We ran MACE-MPA-0 (machine-learned potential) on ordered Ga2Sb1.5As3.5 (R3, No. 146) and found that its elastic constant C11 is 67.09 GPa, its elastic constant C12 is 30.33 GPa, its elastic constant C13 is 30.69 GPa, its elastic constant C33 is 61.88 GPa and its elastic constant C44 is -2.14 GPa.
When Pd5FeSb (P4/mmm, No. 123) (-2.25% uniaxial strain along [110], other dimensions held) is calculated with DFT (r2SCAN), the density of states within about 0.4 eV of the Fermi level is 0.376 states/eV per atom and the largest spin moment on one atom is 3.551 μB.
We ran HSE06+D3 on SnPt2SSe5 (P3m1) (-2.4% biaxial strain in the (0001) plane) and found that its calculated smallest direct gap is 1.673 eV, its energy relative to the unstrained cell is 14.50 meV/atom and its mean in-plane stress, positive in tension is -4.326 GPa.
We ran DFT (r2SCAN) on Co8WTiTa2 (P-4m2, No. 115) (at 6 GPa) and found that its reflectance at 589 nm is 59.95 %, its refractive index at 589 nm is 3.246, its extinction coefficient at 589 nm is 3.793, its refractive index at 193 nm is 1.302 and its extinction coefficient at 193 nm is 2.374.
We ran HISS on Sn2Mn2Lu (I4/mmm, No. 139) (remark: not the ground state) and found that its density of states within about 0.2 eV of the Fermi level is 0.451 states/eV per atom and its largest spin moment on one atom is 4.100 μB.
We ran hybrid DFT (HSE06) on TiWBa2O6 (Fm-3m, No. 225) and found that its volume is 12.9 Å³/atom.
When CdBa2O3 (Pnma, No. 62) is calculated with DFT (LDA), the mean electron mass is 0.34 m_e.
We ran r²SCAN+rVV10 on Ca2TeCl2 (P-3m1, No. 164) and found that its calculated smallest direct gap is 3.577 eV.
We ran DFT (PBEsol) on alpha-cadmium(II) sulfate and found that its lattice constant a is 6.544 Å, its lattice constant b is 4.726 Å, its lattice constant c is 4.759 Å, its density is 4.705 g/cm³ and its mean distance to the nearest neighbour is 1.611 Å. Experimentally, it has a = 6.558, b = 4.698, c = 4.719 Å (diffraction, on the paper's own axes) and a density of 4.691 g/cm³ (orthorhombic).
When ZnHgMgSe3 (Imm2, No. 44) is calculated with HLE17, the calculated band gap is 1.46 eV.
We ran PET-MAD-S 1.6 (machine-learned potential) on ordered AgAl0.5In0.5STe (C2, No. 5) and found that its energy of formation is -0.56 eV/atom.
When C15 uranium dialuminide (+2.4% uniaxial strain along [001]) is calculated with DFT (PBEsol), the net moment is 0.80 μB/atom.
When Co2Ni3Pt5Cu6 (P1) (P1 order with 41% unlike pairs) is calculated with hybrid DFT (HSE06) (remark: doubtful: it includes the strain energy of another functional's geometry), the energy relative to the P1 order with 59% unlike pairs is 43.60 meV/atom.
When Ca4AsS2Cl (I4/mmm, No. 139) is calculated with WC, the energy of formation is -2.08 eV/atom.
We ran vdW-DF on ordered In0.75Ga0.25P0.5Sb0.5 (Pm, No. 6) and found that its density of states within about 0.2 eV of the Fermi level is 0.090 states/eV per atom.
When Pb2ZnTe3 (Immm) is calculated with r²SCAN+rVV10, the calculated band gap is 0.00 eV.
We ran DFT (r2SCAN) on Hf5Rh (C2/m) and found that its energy of formation is -0.28 eV/atom.
When Al5Ni4Co (P3m1, No. 156) (at 8 GPa) is calculated with DFT (r2SCAN) (remark: doubtful), the volume is 11.9 Å³/atom.
We ran hybrid DFT (HSE06) on chromium diboride (R-3m, No. 166) (-2.4% biaxial strain in the (10-10) plane) and found that its calculated band gap is 0.00 eV. In experiments on unstrained CrB2 (P6/mmm), the band gap is 0 eV (a metal, no gap).
We ran EV93 on Ga4Se3S (P63mc) (-2.4% uniaxial strain along [1-100]) and found that its hole mass (harmonic mean over directions) is 0.430 m_e.
We ran PET-MAD-S 1.6 (machine-learned potential) on CdLi2SiTe4 (I-42m, No. 121) (remark: without LO-TO splitting) and found that its top optical phonon is 375 cm-1.
When SnAu2BaSeS3 (P1, No. 1) is calculated with SevenNet-0 (machine-learned potential), the energy of formation is -0.75 eV/atom.
We ran DFT (PBEsol) on CdNi8Ca3 (R3m, No. 160) (at 5 GPa) and found that its volume is 13.7 Å³/atom.
When AlFe2Ti (P4/mmm, No. 123) is calculated with WC, the net moment is 0.05 μB/atom. Experiment gives AlFe2Ti (phase not stated) a saturation moment per atom of 0.0275 μB (4.2 K).
When C10H6S2 (P-1, No. 2) (at 4 GPa) is calculated with vdW-DF2, the calculated band gap is 1.97 eV.
We ran DFT (PBEsol) on Al2Li (Fm-3m, No. 225) and found that its elastic constant C44 is 20.37 GPa, its Poisson's ratio (Hill average) is 0.342, its longitudinal speed of sound in a polycrystal is 5.976 km/s, its transverse speed of sound in a polycrystal is 2.928 km/s and its elastic Debye temperature is 376.7 K.
We ran DFT (PBEsol) on Pd2CoTi2Si4 (P-3m1, No. 164) (on the lattice of Ti2CoNi2Si4) and found that its calculated band gap is 0.00 eV.
When W2NbHfSi2 (Amm2, No. 38) is calculated with HISS, the density of states within about 0.2 eV of the Fermi level is 0.323 states/eV per atom.
When Sn3Np (P4/mmm, No. 123) (+1.5% biaxial strain in the (100) plane) is calculated with DFT (PBEsol), the density of states within about 0.4 eV of the Fermi level is 1.784 states/eV per atom, the largest spin moment on one atom is 3.686 μB, the energy relative to the unstrained cell is 3.329 meV/atom and the mean in-plane stress, positive in tension is 1.560 GPa. In experiments on unstrained Sn3Np (AuCu3 type, Pm-3m), the ordered moment is 0.29 μB (for Np, from Mössbauer effect, not neutrons).
We ran DFT (r2SCAN) on Fe17La2 (R-3m, No. 166) (remark: doubtful: it includes the strain energy of another functional's geometry) and found that its energy of formation is 0.15 eV/atom.
We ran HSEsol on HfTa (Pm-3m) (-2.25% biaxial strain in the (001) plane) and found that its density of states within about 0.2 eV of the Fermi level is 1.457 states/eV per atom, its mean Fermi velocity is 4.830 10⁵ m/s and its mean in-plane stress, positive in tension is 2.594 GPa.
When tin monotelluride (P63/mmc, No. 194) is calculated with DFT (r2SCAN), the density of states within about 0.2 eV of the Fermi level is 0.148 states/eV per atom, the shear modulus (Hill average) is 20.68 GPa, the Young's modulus (Hill average) is 52.98 GPa, the elastic constant C11 is 52.25 GPa, the elastic constant C12 is 24.66 GPa and the elastic constant C13 is 36.12 GPa. Experimentally, SnTe (Fm-3m) has a shear modulus of 19.7 GPa (ultrasonic pulse echo) and a Young's modulus of 51.2 GPa (ultrasonic pulse echo).